DFT results

trigonal cadmium mercury selenide CdHgSe$_{2}$ (P3m1), uniaxial strain ε = -0.75% along [1$\bar{1}$00] by PET-OMat-S (machine-learned potential) -> volume 30.3 Å³ per atom
hexagonal Ni$_{6}$B$_{2}$Sn$_{5}$ (P$\bar{6}$2m) by DFT (PBE) -> volume 14.9 Å³ per atom
trigonal Ge$_{3}$SSe$_{2}$ (P$\bar{3}$m1) by DFT-LDA -> volume 20.2 Å³ per atom
LaTiNO2 (Pmma) by DFT (r2SCAN) -> volume 12.3 Å³ per atom
hexagonal ErSi$_{2}$ (erbium disilicide) (P6/mmm), uniaxial strain ε = +1% along [0001] by DFT (PBEsol) -> volume 17.8 Å³ per atom
monoclinic W$_{2}$Sn$_{2}$SSe$_{7}$ (Pm) by PBE+D3(BJ) -> volume 25.0 Å³ per atom
Mn3Co2Si3 (Cmcm) by DFT (PBE) -> volume 11.3 Å³ per atom
orthorhombic gallium aluminum phosphide Ga$_{3}$AlP$_{4}$ (Amm2), -2% (001) biaxial strain by PET-OMAD-S (machine-learned potential) -> volume 19.8 Å³ per atom
orthorhombic barium lead tin oxide BaPbSn$_{2}$O$_{6}$ (Amm2), -3% (100) biaxial strain by DFT (PBEsol) -> volume 13.4 Å³ per atom
tetragonal barium rhodium vanadium oxide Ba$_{3}$RhVO$_{7}$ (I4mm) by DFT (PBEsol) -> volume 13.9 Å³ per atom
orthorhombic Na$_{2}$SeO$_{4}$ (disodium selenate) (Fddd), uniaxial strain ε = +2.4% along [001] by PBE+D3(BJ) -> volume 14.4 Å³ per atom; vs expt.: unstrained Na2SeO4 (Fddd): volume 13.94 Å³/atom (diffraction)
hexagonal niobium nitride Nb$_{5}$N$_{6}$ (P6$_{3}$/mcm) by MACE-MPA-0 (machine-learned potential) -> volume 11.3 Å³ per atom; vs expt.: volume 11.02 Å³/atom (diffraction)
ordered GaTe$_{0.25}$Se$_{0.25}$S$_{0.5}$ (Fmm2) by DFT (r2SCAN) -> volume 24.6 Å³ per atom
TaNbSb2O10 (Pm), -0.75% biaxial strain in the (100) plane by PET-OMAD-S (machine-learned potential) -> volume 13.7 Å³ per atom
PtIr7Ge7Si (Cm) by DFT (PBEsol) -> volume 15.3 Å³ per atom
monoclinic copper scandium aluminum oxide Cu$_{2}$ScAlO$_{4}$ (C2/m), uniaxial strain ε = -1% along [010] by PET-OMat-S+D3(BJ) (machine-learned potential) -> volume 11.3 Å³ per atom